compound	space group	system	experimental value	theory	remark	result
monoclinic In$_{6}$S$_{7}$	P2$_{1}$/m, #11	-1.6% [010] uniaxial strain	unstrained In6S7 (P21/m): band gap 0.64 eV (single crystal, electrical conductivity and Hall coefficient against temperature)	hybrid DFT (HSE06)	-	calculated direct band gap 0.838 eV
tetragonal InZn$_{2}$Sb$_{2}$	I4/mmm, #139	biaxially strained by +1.2% in the (110) plane	-	hybrid DFT (HSE06)	-	calculated bandgap 0.00 eV
tetragonal AlPt$_{2}$Mg	P4/mmm, #123	+1% [001] uniaxial strain	-	PET-OMAD-S (machine-learned potential)	-	mean atomic volume 14.9 Å³ per atom
L12 FePt3	Pm-3m	-0.8% uniaxial strain along [111]	unstrained FePt3 (Pm-3m): volume 14.42 Å³/atom (diffraction)	MEAM (force field)	not the ground state	mean atomic volume 14.2 Å³ per atom
6H-SiC	-	+1.5% shear, axes [1-100] and [11-20]	-	Tersoff (force field)	-	E$_{strained}$ − E$_{unstrained}$ 1.314 meV per atom; shear stress τ 2.712 GPa
orthorhombic TiS$_{5}$	Cmcm, #63	-	-	r2SCAN+D3(BJ)	-	enthalpy of formation -0.75 eV atom⁻¹
Zr2P2Te	Immm	-	-	DFT (r2SCAN)	-	density ρ 4.863 g/cm3; average nearest-neighbor distance ⟨d$_{NN}$⟩ 2.671 Å; lattice constant a 3.905 Å; b-axis lattice constant 5.185 Å; unit cell dimension c 12.55 Å; average P-site bond length (4 nearest neighbors) 2.594 Å
trigonal InZnCsCl$_{6}$	P312, #149	-	-	SevenNet-0 (machine-learned potential)	without LO-TO splitting	highest-frequency Γ mode without LO–TO splitting 244 cm-1
tetragonal AsVO$_{4}$	I4$_{1}$/a, #88	-	-	hybrid DFT (HSE06)	-	calculated bandgap 2.16 eV
monoclinic GaAlSSe$_{2}$	Cm, #8	Cm configuration, 57% heteroatomic pairs	-	optB86b-vdW	doubtful: it includes the strain energy of another functional's geometry	total energy with respect to the Cc-ordered phase -1.179 meV per atom
tetragonal V$_{5}$BaO$_{8}$	P4/m, #83	-	-	DFT (PBEsol)	-	min. optical phonon freq. at Γ (imag. as negative) 128.4 cm-1
monoclinic IrGe	C2/m, #12	-	-	DFT (r2SCAN)	-	min. optical phonon freq. at Γ (imag. as negative) -73.24 cm-1
monoclinic Ge$_{3}$Sn$_{3}$Se$_{4}$Te$_{2}$	C2/m, #12	-	-	LMBJ	-	calculated bandgap 0.00 eV
cubic CuPt$_{7}$	Fm-3m, #225	-1% [111] uniaxial strain	-	MEAM (force field)	-	E$_{strained}$ − E$_{unstrained}$ 0.976 meV per atom; uniaxial normal stress (compression negative) -2.133 GPa
hexagonal Mg$_{3}$Co$_{2}$Y	P6/mmm, #191	-	-	HSE03	-	mean atomic volume 19.7 Å³ per atom
monoclinic Sn$_{3}$TiSSe$_{7}$	Pm, #6	-	-	rev-vdW-DF2	-	near-Fermi-level density of states (DOS, window half-width ≈ 0.4 eV) 0.315 states/eV per atom